Calculated properties

Calculations on the gallium aluminum nitride GaAl₃N₄ (No. 166) (under biaxial strain of -0.75% in the (112̄0) plane) with GGA-PBE yield a theoretical E_g^dir of 3.717 eV. In experiments on Al0.75Ga0.25N (alloy, wurtzite, P63mc), the band gap is 5.25 eV (film, 300 K, deep-UV photoluminescence).
Calculations on B₂NP (No. 35) (at p = 2 GPa) with PBEsol+D3(BJ) yield a theoretical E_g^dir of 0.820 eV.
With WC, we obtain for the scandium aluminum nitride ScAlN₂ (No. 123) (-2% [100] uniaxial strain) a theoretical E_g^dir of 0.489 eV.
Calculations on carbon (C) (No. 227) (at p = 3 GPa) with GW (G₀W₀@PBE) yield a theoretical E_g^dir of 7.376 eV. In experiments on C (diamond, Fd-3m) at ambient pressure, the smallest direct gap is 7.3 eV (298 K).
With B3LYP, we obtain for the lead hafnium titanium selenide Pb₂HfTiSe₆ (No. 25) a theoretical E_g^dir of 1.687 eV.
Calculations on Ga₅P₂As₃ (No. 119) with GGA-PBE yield a theoretical E_g^dir of 0.638 eV. Experimentally, GaAs0.6P0.4 (alloy, F-43m) has a band gap of 1.91 eV (300 K).
Calculations on CsKBrI (P4mm) (+1% biaxial strain in the (100) plane) with LAK yield a theoretical E_g^dir of 4.405 eV.
With HSE06@PBE, we obtain for the lithium tantalum niobium oxide Li₂TaNbO₆ (No. 148) a theoretical E_g^dir of 4.844 eV.
With GLLB-SC, we obtain for AlB₃N₄ (No. 6) (+2% [100] uniaxial strain, lateral dimensions fixed) a theoretical E_g^dir of 5.866 eV.
With HSE, we obtain for In4Al2B2Sb3As5 (Pm) (remark: doubtful: the step to a band edge, which was taken from another method's bands, may not hold here) a theoretical E_g^dir of 0.260 eV.
Calculations on Pb2HfSnO6 (P4mm) (-1% biaxial strain in the (001) plane) with GGA-PBEsol yield a theoretical E_g^dir of 2.726 eV.
With r²SCAN+rVV10, we obtain for the lanthanum lutetium aluminum oxide La₂LuAl₃O₉ (No. 164) a theoretical E_g^dir of 4.110 eV.